RbCoS2 (space group R-3m, #166) | DFT-r2SCAN | volume 19.4 Å^3/atom
BPS4 (space group I-4) | r2SCAN+rVV10 | volume 18.7 Å^3/atom; vs observed: BPS4 (I222): volume = 22.15 Å³/atom (diffraction)
Y3Mg2CoSi3 (space group Amm2, #38) | DFT-r2SCAN | volume 19.6 Å^3/atom
Sr7Co2O10 (space group Immm), double counting: following, kelvin: 600 | PBEsol+DMFT at 600 K, paramagnetic | paramagnetic DMFT band gap 1.5 eV | maximum persistent local magnetic moment along one axis in the paramagnetic state (DMFT) 3.6 μB | maximum DMFT instantaneous local moment √⟨m_z²⟩ 3.65 μB
HfNiB2 (space group Pnma, #62) | DFT-r2SCAN (remark: the magnetic order is undecided) | maximum local moment m_max 0.19 μB | μ_0M 0.07 T | Fermi-level spin polarization magnitude 37 % | energy by which FM order is favored over the best competing order 4 meV per magnetic atom
CrWMo2O6 (space group R3, #146) | r2SCAN+U | E_form -1.94 eV/atom
CrMoCl6 (space group R-3, #148) | DFT-PBE | calculated energy gap 0.59 eV
Mn3F8 (space group C2/m, #12) | r2SCAN+U | density 3.66 g/cc | energy relative to the most stable decomposition products 29 meV per atom
CsFeO2 (space group Ima2, #46) | r2SCANh | electronic band gap (r2SCANh hybrid meta-GGA) 4.28 eV | ΔE_g (smallest vertical gap minus band gap, r²SCANh) 0.06 eV
Rb2Sn2O3 (space group I213), gap: G0W0, wavelength: 450, thickness: 500 | an independent-particle absorption spectrum (r2SCAN+rVV10, shifted to G0W0's gap) | calculated absorption onset relative to the band gap 0.04 eV | refractive index n (λ = 450 nm) 2.25 | birefringence Δn at 450 nm 0.000
PdSeS (space group Pca2_1, #29) | r2SCAN+rVV10 | volume 20.5 Å^3/atom
CaMgSn (space group Pnma, #62) | DFT-HSE06 | calculated energy gap 0.00 eV
high-temperature LaIr2Si2 | DFT-PBE | bulk modulus B_0 165 GPa
CoPt3 (space group Pm-3m) | DFT-r2SCAN | volume 14.5 Å^3/atom; vs observed: volume = 14.06 Å³/atom (diffraction)
Ba4CoTi3O11 (space group P4/mmm, #123) | DFT-r2SCAN | volume 13.3 Å^3/atom
YNiSb (space group F-43m) | DFT-PBE | modulus of rigidity 56 GPa | Young's modulus (Y) 139 GPa